First-principles data

According to r²SCAN, FeAsP [No. 31] has an energy of formation of -0.3 eV/atom.
At the r²SCAN+rVV10 level, SrCa2PbTe4 [No. 123] shows an energy of formation of -1.6 eV/atom.
According to r²SCAN+rVV10, ScZr5CuTe2 [No. 38] has an energy of formation of -0.6 eV/atom.
At the r²SCAN+rVV10 level, Ga5SbTe2 [No. 121] shows an energy of formation of -0.2 eV/atom.
According to r²SCAN, SnGeTe2 [No. 160] has an energy of formation of -0.1 eV/atom.
According to r²SCAN+rVV10, BeCd2ZnAs8 [No. 21] has an energy of formation of -0.1 eV/atom.
At the r²SCAN level, Ba16Ga8TaNb7O48 [Fm-3m] shows an energy of formation of -3.0 eV/atom.
At the r²SCAN level, Ba2C12HF [No. 187] shows an energy of formation of -0.5 eV/atom.
At the r²SCAN+rVV10 level, Pt3In2Sb [No. 15] shows an energy of formation of -0.6 eV/atom.
At the r²SCAN+rVV10 level, NaBi [No. 123] shows an energy of formation of -0.4 eV/atom. Measurements on it find a formation enthalpy of -63.5 kJ/mol, or -0.329 eV/atom (powder).
According to r²SCAN, Li3Mn3Sn2 [No. 12] has an energy of formation of -0.3 eV/atom.
According to HSEsol, Ge3SiO8 [No. 71] has an energy of formation of -2.1 eV/atom.
According to rev-vdW-DF2, molybdenite (MoS2) [No. 194] has an energy of formation of -1.0 eV/atom. In the lab, it shows a formation enthalpy of -275 kJ/mol (298 K).
According to HSE, RhIr2 [Pnma] has an energy of formation of 0.1 eV/atom.
At the r²SCAN+rVV10 level, LiMg6Ga2AlTe9 [No. 21] shows an energy of formation of -0.8 eV/atom.
According to r²SCAN, LiGaP2S6 [No. 146] has an energy of formation of -0.6 eV/atom.
According to HSE, HgCd3Sb3As2P3 [P1] has an energy of formation of -0.1 eV/atom.
At the r²SCAN+U level, FeO [P42/mmc] shows an energy of formation of -1.4 eV/atom. As measured, FeO (wüstite, Fm-3m) has a formation enthalpy of -272 kJ/mol (298.15 K, actual composition about Fe0.95O).
At the r²SCAN level, LiGa2SnSb [No. 115] shows an energy of formation of -0.2 eV/atom.
At the PBE0 level, SrAl4SnTe8 [C2] shows an energy of formation of -0.8 eV/atom.
At the r²SCAN level, CuIrO2 [No. 166] shows an energy of formation of -0.6 eV/atom.
According to HSE, CaSnSe2 [No. 123] has an energy of formation of -1.3 eV/atom.
According to r²SCAN, LiCu2VS4 [P-42m] has an energy of formation of -0.9 eV/atom.
According to r²SCAN, CsAgIn2Te4 [No. 15] has an energy of formation of -0.7 eV/atom.